First-principles data

Q: What does PET-OMAD-S (machine-learned potential) give for VW2Ge3Si3 in Cm?
A: The cell volume per atom is 13.9 Å3/atom.

Q: What does HSE06 give for bismuth indium oxide (BiIn₃O₆) in R3, No. 146?
A: The calculated E_g^dir is 3.459 eV.

Task: estimate the r2SCAN+rVV10 result for cubic MgTi₂O₄ (biaxially strained by +2% in the (001) plane).
Answer: total magnetic moment per atom 0.28 μB per atom

Q: What does r2SCAN give for lead zirconium tin sulfide (Pb₂ZrSnS₆) in Cm, No. 8?
A: The formation energy per atom is -0.83 eV/atom.

Q: What does PBE+D3(BJ) give for rhenium tungsten tantalum telluride (Re₂WTaTe₈) in Pm, No. 6?
A: The average DOS within approximately ±0.4 eV of the Fermi level is 0.433 states/eV per atom.

Q: What does r2SCAN give for SrCaRu2O6 in Imm2 (-1.5% uniaxial strain along [100])?
A: The unit cell dimension a is 5.414 Å, the b is 7.753 Å, the c-axis length is 5.613 Å, the ρ_calc is 6.002 g/cm³, the average nearest-neighbor distance is 2.063 Å and the shortest Ru–neighbor distance in the first coordination shell is 1.977 Å.

Q: What does PBE give for cesium rubidium iron arsenide (CsRbFe₄As₄) in Cmmm, No. 65?
A: The unit cell dimension a is 5.310 Å, the b is 15.27 Å, the c-axis length is 5.310 Å, the ρ_calc is 5.720 g/cm³, the average nearest-neighbor distance is 2.592 Å and the shortest Cs–neighbor distance in the first coordination shell is 3.588 Å.

Task: estimate the PBE0@PBE result for strontium zirconium hafnium oxide (Sr₂ZrHfO₆) in I4/m, No. 87.
Answer: calculated band gap 6.46 eV

Q: What does PW91 give for a sheet of MoTaS4?
A: The average DOS within approximately ±0.2 eV of the Fermi level is 0.446 states/eV per atom.

Task: estimate the vdW-DF-C09 result for niobium nitride (Nb₃N₅) in Cmcm, No. 63.
Answer: calculated E_g^dir 0.954 eV

Task: estimate the HSE06@PBE result for ordered GaSe₀.₇₅S₀.₂₅ in P3m1, No. 156.
Answer: calculated E_g^dir 1.677 eV

Task: estimate the SCAN result for cubic perovskite SrNbO₃ in Pm-3m, No. 221 (biaxially strained by -2.25% in the (110) plane).
Answer: calculated band gap 0.00 eV

Task: estimate the PBEsol result for α-Ta5Si3 in I4/mcm (+1.6% biaxial strain in the (001) plane).
Answer: unit cell dimension a 6.609 Å, c-axis length 11.68 Å, ρ_calc 12.87 g/cm³, average nearest-neighbor distance 2.573 Å, shortest Si–neighbor distance in the first coordination shell 2.436 Å and longest center-to-vertex distance in the Si coordination polyhedron 2.921 Å
Experimentally, unstrained Ta5Si3 (I4/mcm) has a density of 13.06 g/cm³ (X-ray). Experimentally, unstrained Ta5Si3 (W5Si3 type (D8m), I4/mcm) has a = 9.862, c = 5.05 Å.

Task: estimate the PBEsol result for sodium chloride (Na₂Cl₃) in R-3c, No. 167.
Answer: ρ_calc 2.134 g/cm³, average nearest-neighbor distance 2.756 Å, unit cell dimension a 7.455 Å, c-axis length 14.78 Å and ⟨d_NN⟩ (Cl site, 4-fold coordination) 2.772 Å

Q: What does PBEsol give for Zr2GeSiO8 in I-4 (-3.6% uniaxial strain along [001])?
A: The m_e* is 1.75 m0.

Task: estimate the PET-OMat-S (machine-learned potential) result for cobalt platinum silicide (CoPt₇Si₈) in Pm, No. 6.
Answer: cell volume per atom 14.9 Å3/atom

Q: What does PBEsol give for CoCu₃ intermetallic in R-3m, No. 166?
A: The formation energy per atom is 0.08 eV/atom.

Task: estimate the MACE-MPA-0 (machine-learned potential) result for AuAg₉In₂ intermetallic in P4/mmm, No. 123 (remark: without LO-TO splitting).
Answer: top zone-centre optical mode 138 cm-1

Task: estimate the PBEsol result for wurtzite zinc monoxide in P6₃mc, No. 186 (biaxially strained by -3% in the (0001) plane).
Answer: energy relative to the unstrained structure 15.96 meV/atom and average in-plane stress (σ_xx + σ_yy)/2 (tensile > 0) -6.562 GPa

Task: estimate the r2SCAN+D3(BJ) result for Ga8Se5S3 in P3m1.
Answer: hole eff. mass (directional harmonic avg.) 0.392 m0

Q: What does LDA give for MnP-type nickel monosilicide?
A: The average DOS within approximately ±0.4 eV of the Fermi level is 0.256 states/eV per atom.

Task: estimate the PBEsol result for BaTl₂ intermetallic in P6/mmm, No. 191 (remark: doubtful: it relaxed to a cell whose proportions differ from the given one's by over 8%).
Answer: average DOS within approximately ±0.2 eV of the Fermi level 0.781 states/eV per atom and Fermi velocity averaged over the Fermi surface 5.669 10⁵ m/s

Task: estimate the GFN1-xTB (tight binding) result for tungsten molybdenum rhenium selenide (WMo₂ReSe₈) in Pmm2, No. 25 (remark: doubtful: it relaxed to a cell whose proportions differ from the given one's by over 8%).
Answer: average DOS within approximately ±0.4 eV of the Fermi level 0.243 states/eV per atom, modulus of rigidity (Hill average) 23.40 GPa, E_VRH 59.76 GPa and VRH Poisson's ratio 0.277

Task: estimate the PBE result for β-RuTa (remark: without LO-TO splitting).
Answer: top zone-centre optical mode 138 cm-1

Task: estimate the PET-OMAD-S+D3(BJ) (machine-learned potential) result for gallium scandium indium nitride (GaSc₂In₂N₅) in R3m, No. 160.
Answer: cell volume per atom 11.1 Å3/atom

Task: estimate the r2SCAN result for Sn₃Si₅C₄Ge₄ in P3m1, No. 156 (at 2.5 gigapascals).
Answer: cell volume per atom 17.3 Å3/atom

Task: estimate the r2SCAN result for Cu₂HgSiTe₄ in Ama2, No. 40.
Answer: m_e* 0.07 m0

Q: What does PBE+D3 give for gallium aluminum phosphide (Ga₂AlP₃) in Cc, No. 9 (+2.25% axial strain along [001] at fixed cross-section)?
A: The calculated band gap is 1.56 eV.

Task: estimate the PBEsol result for Ba₂F₃Cl in R3m, No. 160.
Answer: compression modulus 37 GPa

Q: What does r2SCAN give for rock-salt BaTe in Fm-3m?
A: The cell volume per atom is 44.5 Å3/atom.
As measured, it has a volume of 42.62 Å³/atom (diffraction).

Q: What does PBEsol give for SrTiB₄C₄ in P4/m, No. 83?
A: The ρ_calc is 3.880 g/cm³, the average nearest-neighbor distance is 1.738 Å, the unit cell dimension a is 5.329 Å, the c-axis length is 3.418 Å and the ⟨d_NN⟩ (Ti site, 16-fold coordination) is 2.625 Å.

Q: What does PBEsol give for La2YTaO7 in Cmmm (at 10 GPa)?
A: The longest center-to-vertex distance in the Y coordination polyhedron is 2.496 Å and the relative volume variation is -6.203 %.